Computed values

Ti5CuAl4 (P4/m), (001) surface by r²SCAN -> surface energy 2.25 J m-2
Pb13Cu2Pd11Zr13 (No. 146) by r²SCAN -> ρ_calc 10.00 g cm⁻³, ΔE vs. competing phases 26 meV atom⁻¹, E_coh per atom 4.74 eV atom⁻¹, density of states at the Fermi level 0.22 per eV per atom
Sn3GeS8 (P-4) by HSE -> computed E_g^dir 2.96 eV
MgBaGe (001) surface (No. 129) by r²SCAN -> surface energy 0.29 J m-2
Cu2BeSiSe2S2 (C2) by HSE -> magnetic moment 0.00 μB per atom
Ba4As2Te (021) surface (No. 9) by r2SCAN+rVV10 -> surface energy 0.66 J m-2
In16ZnAg5Ni8 (No. 156) by r²SCAN -> ρ_calc 8.67 g cm⁻³, ΔE vs. competing phases 23 meV atom⁻¹, E_coh per atom 3.20 eV atom⁻¹, density of states at the Fermi level 0.28 per eV per atom
Al2Os2Hf (No. 139) by r²SCAN -> shear modulus 146 GPa, modulus of elasticity 360 GPa
Ga6CoBa (101) surface (No. 123), spin polarization neglected by GGA-PBEsol -> electron work function 3.03 eV
NbTi2N3 (No. 129) by r²SCAN -> computed VBM–CBM gap 0.00 eV
SrLa2IrO6 (P21/c), (100) surface by r²SCAN -> surface energy 1.09 J m-2
Ga4Ru4Sc (110) surface (No. 107) by r²SCAN -> electron work function 4.44 eV
AgSbO4H2 (No. 12) by rev-vdW-DF2 -> volume per atom 12.0 Å³ per atom
GdNbO4 (C2/c) by r²SCAN -> surface energy weighted by Wulff facet area fractions 1.07 J m-2, percentage of total facet area from the dominant form in the equilibrium morphology 28 %, flatness of the Wulff construction 1.44, elongation of the equilibrium morphology 1.05, degree of sphericity of the equilibrium crystal habit 0.91, nanoparticle formation energy (size 5 nm) -3.301 eV atom⁻¹
Mo3C2 (No. 167) by r²SCAN -> magnetic moment 0.00 μB per atom
Bi3SbTeSe3S4 (Cm) by HSE -> computed E_g^dir 1.18 eV
CuRh4MnBa4 (No. 10) by r²SCAN -> volume per atom 32.0 Å³ per atom
Zn2NH2F3 (No. 5) by derived from HSE06, and from the study of self-trapping (r2SCAN, with the carrier's self-interaction removed), with any spin-orbit correction -> computed E_g (incl. any SOC shift) − STH level depth 1.93 eV
TaMo2Te5I (Pmmn) by HSE -> computed E_g^dir 1.21 eV
Ni2BaB2 (No. 63) by GGA-PBEsol -> magnetic moment 0.00 μB per atom
TiBa3S5 (101) surface (No. 140), slab: large by the study of adsorption in HSE06+D4 (starting from r2SCAN's structures) -> ΔE_ads of H (HSE06-D4) -0.10 eV
HfAgCsTeSe2 (No. 63) by r2SCAN+rVV10 -> shear modulus 14 GPa, modulus of elasticity 38 GPa
Mg7Ta6O15 (Pm-3n) by r²SCAN -> E_form -2.60 eV atom⁻¹
TaHf2Mg2LiN6 (113) surface (No. 70) by GGA-PBEsol -> surface energy 1.46 J m-2
SnIn4Mg2Na8GeTeSe4S11 (No. 1) by HSE -> computed E_g^dir 2.78 eV, computed band gap including spin-orbit coupling 2.70 eV
B3AsP2 (No. 36), hydrogen in an interstitial position by r2SCAN, against HSE06's band edges -> donor ionization energy ΔE_D from the conduction band edge 1.13 eV, energy separation between the deepest defect level and the nearest band edge 0.68 eV, acceptor CTL w.r.t. VBM 0.68 eV, ΔE_form(H_i, q = +1) at the VBM 2.62 eV
TeO3 (No. 137) by r²SCAN -> volume per atom 11.9 Å³ per atom [expt.: TeO3 (R-3c): volume = 11.27 Å³/atom (diffraction)]
In2Se3 (No. 141) by HSE -> computed VBM–CBM gap 1.06 eV [expt.: In2Se3 (α): band gap = 1.2 eV]
SnAg2YTe4 (No. 166) by r²SCAN -> magnetic moment 0.00 μB per atom
LiLa7Ta7IO32 (P1) by r2SCAN, from the elastic constants -> longitudinal elastic wave velocity of the polycrystalline aggregate 5.34 km s⁻¹, transverse elastic wave velocity v_t of the polycrystalline material 2.88 km s⁻¹, elastic Debye temperature 395 K
ZnNiLa (101) surface (No. 62), spin polarization neglected by r²SCAN -> electron work function 2.74 eV
TiO5Se (001) surface (No. 85) by r2SCAN+U+rVV10 -> surface energy 0.58 J m-2